DFT (PBEsol) predicts that rock-salt sodium bromide has a mean atomic volume of 26.0 Å³/atom. Experimentally, it has a volume of 26.65 Å³/atom (305 K, diffraction). DFT (PBEsol) gives wurtzite manganese mononitride a mean atomic volume of 9.5 Å³/atom.